DFT results

Q: What does r²SCAN give for a (101)-oriented surface of LuY9Co8Al6 (Pm, no. 6)?
A: The surface energy σ is 1.23 J/m².

Q: What does r²SCAN+rVV10 give for LiBaAgSnS4 (I-4, no. 82)?
A: The shear elastic modulus is 19 GPa and the modulus of elasticity in tension is 50 GPa.

Q: What does vdW-DF-cx give for W2As3S4 (P312, no. 149)?
A: The total magnetic moment per atom is 0.00 Bohr magnetons per atom.

Q: What does r²SCAN give for a (210)-oriented surface of Hf5Pt2In4 (Pnma, no. 62)?
A: The vacuum work function is 4.24 eV.

Q: What does r²SCANh give for CuInZr2S6 (P-1, no. 2)?
A: The total magnetic moment per atom is 0.00 Bohr magnetons per atom.

Q: What does r²SCAN give for Zr6Co5As7 (P3m1, no. 156)?
A: The E_f is -0.80 eV per atom.

Q: What does r²SCAN give for lead pyroarsenate (Imma, no. 74)?
A: The compression modulus is 164 GPa.

Task: estimate the r²SCAN result for Li8Ti12B32Cl (R-3m, no. 166).
Answer: mean surface energy of the equilibrium morphology 0.58 J/m², percentage of total facet area from the dominant form in the equilibrium morphology 85 %, degree of flatness of the equilibrium particle shape 12.37, Wulff shape elongation 1 and equilibrium morphology sphericity 0.40

Task: estimate the r²SCAN result for Nb4O9(O2) (P1, no. 1).
Answer: volume per atom 13.2 A^3/atom

Task: estimate the r²SCAN result for interstitial H in MgWN2 (R3m).
Answer: effective volume of one added hydrogen atom 4.3 Å^3 and change in the cell's net magnetic moment due to a single hydrogen interstitial 0.00 Bohr magnetons

Task: estimate the GGA-PBEsol result for Pd3Bi2S2 (I213, no. 199).
Answer: volume per atom 20.4 A^3/atom

Q: What does r²SCAN give for NiPd3GeSb3 (Pm)?
A: The total magnetic moment per atom is 0.00 Bohr magnetons per atom.

Task: estimate the r²SCAN result for Zn4B6O12S (I-43m, no. 217).
Answer: volume per atom 9.6 A^3/atom
In the lab, it shows a volume of 9.69 Å³/atom (300 K, diffraction).

Task: estimate the r²SCAN result for BaMgC (P4/nmm, no. 129).
Answer: E_f 0.30 eV per atom

Q: What does r²SCAN give for LiZn5Ti12O30 (Amm2, no. 38)?
A: The E_f is -2.88 eV per atom.

Task: estimate the r²SCAN result for WMo2Al8 (C2/m, no. 12).
Answer: volume per atom 14.9 A^3/atom